{"compound": "TaNb2P3", "space_group": "P-3m1", "method": "MACE-MPA-0 (machine-learned potential)", "lowest optical phonon at the zone centre (negative if imaginary) [cm⁻¹]": 70.32}
{"compound": "NaBaHfBiO6", "space_group": "F-43m, #216", "system": "uniaxial strain ε = -2.25% along [110]", "method": "PBE", "remark": "doubtful", "mean electron mass [electron masses]": 0.35}
{"compound": "ordered BiGa0.5Al0.5O3", "space_group": "P-6m2, #187", "method": "PBE", "remark": "doubtful: it includes the strain energy of another functional's geometry", "energy of formation [eV per atom]": -1.63}
{"compound": "tetragonal zirconia", "system": "uniaxial strain ε = -0.5% along [110]", "method": "rigid-ion Morse (force field)", "remark": "doubtful", "energy relative to the unstrained cell [meV/atom]": 0.551, "uniaxial stress, positive in tension [GPa]": -3.233}
{"compound": "Co5Ag2Cu", "space_group": "P3m1, #156", "method": "MACE-MPA-0 (machine-learned potential)", "shear modulus (Hill average) [GPa]": 53.49, "Young's modulus (Hill average) [GPa]": 142.5, "elastic constant C11 [GPa]": 252.4, "elastic constant C12 [GPa]": 132.3, "elastic constant C13 [GPa]": 72.33, "elastic constant C33 [GPa]": 226.1}
{"compound": "ordered Ba0.5Sr0.5MoO3", "space_group": "P4/mmm, #123", "system": "-3.6% equibiaxial strain in (001), other strain components zero", "method": "PBEsol", "mean distance to the nearest neighbour [Å]": 2.096, "shortest distance from Mo to its first shell of neighbours [Å]": 1.923, "longest distance from Mo to its first shell of neighbours [Å]": 2.021}
{"compound": "θ-Al2Cu", "space_group": "I4/mcm", "system": "at 6 GPa", "method": "PET-MAD-S 1.6 (machine-learned potential)", "volume [Å³ per atom]": 13.8, "expt.": "Al2Cu (I4/mcm) at ambient pressure: volume = 14.96 Å³/atom (diffraction)"}
{"compound": "NiFe", "space_group": "R-3m", "method": "PBE", "density of states within about 0.2 eV of the Fermi level [states/eV per atom]": 0.842, "mean Fermi velocity [10⁵ m/s]": 3.687, "spin polarisation near the Fermi level [%]": -53.88, "largest spin moment on one atom [μB]": 2.496, "expt.": "Fe0.5Ni0.5 (alloy, Fm-3m): ordered moment = 2.6 μB (for Fe, neutron diffraction and magnetometry)"}
{"compound": "SnGe", "space_group": "I212121", "method": "PBEsol", "density of states within about 0.2 eV of the Fermi level [states/eV per atom]": 0.061}
{"compound": "fergusonite YNbO4", "space_group": "C2/c", "method": "vdW-DF", "calculated band gap [eV]": 3.60, "expt.": "band gap = 4.1 eV"}
{"compound": "NiAg", "space_group": "P4/mmm, #123", "system": "cell parameters taken from NiCu", "method": "RPBE", "remark": "doubtful", "density of states within about 0.2 eV of the Fermi level [states/eV per atom]": 0.896, "spin polarisation near the Fermi level [%]": -25.80}
{"compound": "SrZrO3", "space_group": "Pm-3m", "system": "at 20 GPa", "method": "rev-vdW-DF2", "hole mass (harmonic mean over directions) [m_e]": 1.140}
{"compound": "FeCo3S8", "space_group": "R-3, #148", "system": "-1% (0001) biaxial strain", "method": "PBE", "density of states within about 0.4 eV of the Fermi level [states/eV per atom]": 0.467, "spin polarisation near the Fermi level [%]": 51.97, "largest spin moment on one atom [μB]": 0.814, "energy relative to the unstrained cell [meV/atom]": 2.152, "mean in-plane stress, positive in tension [GPa]": -2.519}
{"compound": "InGaAl2N4", "space_group": "P3m1", "method": "HSE06", "calculated smallest direct gap [eV]": 2.112}
{"compound": "Ba2ZrPbO6", "space_group": "P4/mmm, #123", "method": "PBEsol", "lowest optical phonon at the zone centre (negative if imaginary) [cm⁻¹]": 69.00}
{"compound": "SbTiO3", "space_group": "R3m, #160", "method": "LAK", "calculated band gap [eV]": 0.44}
{"compound": "BaSrBiCl", "space_group": "P4/mmm, #123", "method": "PET-OMat-S (machine-learned potential)", "lowest optical phonon at the zone centre (negative if imaginary) [cm⁻¹]": 13.73}
{"compound": "HfZr2CN2", "space_group": "C2/m, #12", "method": "PET-OMat-S (machine-learned potential)", "shear modulus (Hill average) [GPa]": 148.5, "Young's modulus (Hill average) [GPa]": 367.3, "Poisson's ratio (Hill average)": 0.237, "longitudinal speed of sound in a polycrystal [km/s]": 6.909, "transverse speed of sound in a polycrystal [km/s]": 4.057, "elastic Debye temperature [K]": 580.0}
{"compound": "bismuth telluride", "space_group": "R-3m, #166", "method": "revPBE+D3(BJ)", "volume [Å³ per atom]": 32.7, "expt.": "volume = 33.95 Å³/atom (diffraction)"}
{"compound": "HfAl", "space_group": "P4/mmm, #123", "method": "vdW-DF-cx", "volume [Å³ per atom]": 18.3}
{"compound": "ordered InP0.25As0.5Sb0.25", "space_group": "R3m, #160", "method": "PET-MAD-S 1.6 (machine-learned potential)", "shear modulus (Hill average) [GPa]": 24.58, "Young's modulus (Hill average) [GPa]": 64.03, "elastic constant C11 [GPa]": 90.59, "elastic constant C12 [GPa]": 37.84, "elastic constant C13 [GPa]": 31.86, "elastic constant C33 [GPa]": 102.3}
{"compound": "Ag2Cu2Al", "space_group": "Immm, #71", "system": "+1.2% (100) biaxial strain", "method": "r2SCAN", "volume [Å³ per atom]": 14.6}
{"compound": "ordered Cd0.25Hg0.25Zn0.5S", "space_group": "Cm, #8", "method": "vdW-DF", "hole mass (harmonic mean over directions) [m_e]": 0.320}
{"compound": "Sc2SeTe2", "space_group": "R-3m, #166", "method": "rev-vdW-DF2", "energy of formation [eV per atom]": -1.36}